DFT results

crystal, symmetry, case, measured, functional, remark, mean atomic volume [Å^3/atom]
B2NP, Pmm2, at 1.5 GPa, -, GFN1-xTB (tight binding), doubtful, 11
MgZnO2, P-6m2, -0.8% uniaxial strain along [0001], -, revPBE+D3(BJ), -, 11
tetragonal LaPdRuSn2, "I-4m2, tetragonal", [001] axis strained uniaxially by +0.8%, -, GGA-PBEsol, -, 22
cubic BST50, "Fm-3m, cubic", +1.5% equibiaxial strain in (110), -, PET-OMat-S+D3(BJ) (machine-learned potential), -, 13
NiWO4, P2/c, -1% biaxial strain in the (100) plane, unstrained NiWO4 (P2/c): volume = 10.65 Å³/atom (diffraction), GGA-PBEsol, -, 10
trigonal CdZn3O4, "P3m1, trigonal", [0001] axis strained uniaxially by +3%, -, GGA-PBEsol, -, 13
monoclinic NbWAsP3, "Cm, monoclinic", +2.4% equibiaxial strain in (001), -, GGA-PBEsol, -, 16
trigonal Bi2TeSe, "P3m1, trigonal", [11-20] axis strained uniaxially by +1.5%, -, GFN1-xTB (tight binding), -, 29
cubic lithium hydride, "Fm-3m, cubic", -2.4% equibiaxial strain in (111), unstrained LiH (Fm-3m): volume = 8.45 Å³/atom (diffraction), GGA-PBEsol, -, 8
tetragonal Si2C3, "I-4m2, tetragonal", [001] axis strained uniaxially by -1.2%, -, GFN1-xTB (tight binding), -, 10
BaZrO3, I4/mcm, -, BaZrO3 (Pm-3m): volume = 14.73 Å³/atom (diffraction), GGA-PBE, -, 15
tetragonal Sr2TiNbO6, "P4/mmm, tetragonal", +0.8% equibiaxial strain in (100), -, GGA-PBEsol, -, 13
hexagonal diamond Si, P63/mmc, -, "Si (Fd-3m): volume = 20.02 Å³/atom (300 K, diffraction)", DFT-LDA, -, 20
KSrVO4, Pnma, +3% biaxial strain in the (100) plane, unstrained KSrVO4 (Pnma): volume = 15.30 Å³/atom (diffraction), PET-OMAD-S (machine-learned potential), -, 16
cobalt pentlandite (Co9S8), -, +0.75% equibiaxial strain in (110), unstrained Co9S8 (Fm-3m): volume = 14.39 Å³/atom (diffraction), GGA-PBEsol, -, 13
tetragonal SrVBi2, "I4/mmm, tetragonal", -1.5% equibiaxial strain in (001), -, GGA-PBEsol, -, 29